Calculated properties

Q: What does AM05 give for Sc2VPO8 (I-4m2) (at 6 GPa)?
A: The calculated minimum vertical band gap is 2.885 eV.
As measured, ScV0.5P0.5O4 (alloy, I41/amd) at ambient pressure has a band gap of 3.46 eV (295 K, diffuse reflectance).

Task: estimate the PET-OMat-S (machine-learned potential) result for Al₄B₃N₆P (R3m).
Answer: lowest zone-centre optic mode frequency (negative when imaginary) 76.37 cm-1

Q: What does rVV10 give for COS (R3m) (under 1 GPa pressure) (remark: without LO-TO splitting)?
A: The top zone-centre optical mode is 1960 cm-1.
Experimentally, COS (R3m) has a highest zone-centre phonon of 2004 cm⁻¹ (film, 65 K, infrared transmission at normal incidence).

Task: estimate the r²SCAN result for PbCdTe₂ (P3m1).
Answer: calculated density 5.839 g/cc, average nearest-neighbor distance ⟨dNN⟩ 2.911 angstrom, lattice parameter a 4.631 angstrom, c lattice constant 8.802 angstrom and average distance from the Te site to its first coordination shell 2.946 angstrom

Task: estimate the r2SCAN+D3(BJ) result for CI₃F₃Si (C2/m) (under 1.5 GPa pressure) (remark: doubtful).
Answer: me* 1.05 m_0

Q: What does HSE give for Au₆Si (R3̄)?
A: The V/N is 17 Å3/atom.

Task: estimate the rVV10 result for Bi₄Te₂S (R3̄m).
Answer: compression modulus 37 GPa

Q: What does GGA-PBEsol give for Ir₃Al (I4/mcm) (biaxially strained by +2% in the (001) plane, cell otherwise fixed)?
A: The calculated VBM–CBM gap is 0.0 eV.

Q: What does r2SCAN+rVV10 give for Fe₅Si (P3̄m1) (biaxially strained by +1% in the (0001) plane, cell otherwise fixed)?
A: The electronic density of states near the Fermi level (within about 0.2 eV) is 0.628 states/eV per atom, the degree of spin polarisation around EF is -46.33 % and the maximum site-projected spin moment is 2.695 μ_B.

Task: estimate the MACE-MPA-0 (machine-learned potential) result for PbCO3 (Pmmn).
Answer: enthalpy of formation -1.5 eV/atom
Measurements on PbCO3 (cerussite, Pnma) find a formation enthalpy of -699.2 kJ/mol (298.15 K).

Q: What does WC give for NaLi₂AcSb₂ (P3̄m1)?
A: The me* is 0.33 m_0.

Q: What does r²SCAN give for PbSn₂Mg₂Te₅ (I4mm) (uniaxial strain ∥ [110]: +2%)?
A: The E(ε) − E(0) is 3.673 meV per atom and the uniaxial stress (tension positive) is 1.850 GPa.

Task: estimate the r2SCAN+D4 result for α-Li₃N ((0001) plane strained biaxially by -2%).
Answer: lowest zone-centre optic mode frequency (negative when imaginary) -96.32 cm-1, mean high-frequency relative permittivity 5.119 and isotropically averaged refractive index n(λ → ∞) 2.263
Measurements on unstrained Li3N (P6/mmm) find a refractive index of 2.12 (at 589 nm, only one index listed).

Task: estimate the GGA-PBEsol result for SrCoIn (Pnma).
Answer: compression modulus 58 GPa

Task: estimate the r²SCAN result for Cu2CdSnSe4 (Pmm2).
Answer: electronic density of states near the Fermi level (within about 0.2 eV) 0.061 states/eV per atom

Q: What does r2SCAN+rVV10 give for WPtS3Se (P3m1)?
A: The compression modulus is 48 GPa.

Q: What does r²SCAN give for ZnSiO₃ (Amm2) (fixed ZnGeO₃ cell)?
A: The calculated VBM–CBM gap is 3.3 eV.

Q: What does B1WC give for LaAgTiO₄ (P4/nmm) (under 12 GPa pressure)?
A: The calculated minimum vertical band gap is 3.934 eV.

Q: What does r²SCAN give for SrZrF₆ (R3̄) (remark: doubtful)?
A: The hole effective mass (harmonic mean over directions) is 6.323 m_0.

Task: estimate the r2SCAN+SOC result for Hf₃Nb₃Pt₂ (Pmm2).
Answer: electronic density of states near the Fermi level (within about 0.2 eV) 0.583 states/eV per atom

Task: estimate the LDA result for 8H-ZnS (P63mc) (-1.2% biaxial strain in the (11-20) plane).
Answer: hole effective mass (harmonic mean over directions) 0.387 m_0
When unstrained ZnS (phase not stated) is measured, the hole mass is 0.59 m_e.

Q: What does GGA-PBEsol give for Cd₃HgZn₄Se₈ (R3m) (under 6 GPa pressure) (remark: doubtful: the gap is so narrow that the bands may be inverted)?
A: The hole effective mass (harmonic mean over directions) is 0.175 m_0.

Q: What does PET-OMat-S (machine-learned potential) give for FeNi9Zn2 (P4/mmm) (remark: without LO-TO splitting)?
A: The top zone-centre optical mode is 282 cm-1.

Q: What does GGA-PBEsol give for Ti₃Au₂In (P4/mmm)?
A: The lattice parameter a is 2.930 angstrom, the c lattice constant is 11.91 angstrom, the calculated density is 10.60 g/cc, the average nearest-neighbor distance ⟨dNN⟩ is 2.831 angstrom, the shortest In–neighbor distance in the first coordination shell is 2.930 angstrom and the longest In–neighbour distance in the first coordination sphere is 2.975 angstrom.